Computed values

Crystal  Space group  experiment  Method  Remark  Highest zone-center phonon [cm⁻¹]
high-temperature clinoenstatite (MgSiO3)  C2/c  MgSiO3 (R-3): highest zone-centre phonon 802 cm⁻¹ (powder, 293 K, Raman spectroscopy)  DFT-r2SCAN  without LO-TO splitting  1077
Mg3Hf2TiN6  C2/m  -  DFT-r2SCAN  has imaginary modes; without LO-TO splitting  695
La5Mo4O16  P1  -  r2SCAN+U  without LO-TO splitting  755
ZrSe2  P63mc  -  r2SCAN+rVV10  without LO-TO splitting  263
Mn(NO3)2  Pa-3  -  r2SCAN+U  without LO-TO splitting  1470
SrMoO3  P21/m  -  r2SCAN+U  without LO-TO splitting  733
Cs2BeTe2  Ibam  -  r2SCAN+rVV10  without LO-TO splitting  430
Li3LaBi2  P-3m1  -  DFT-r2SCAN  without LO-TO splitting  348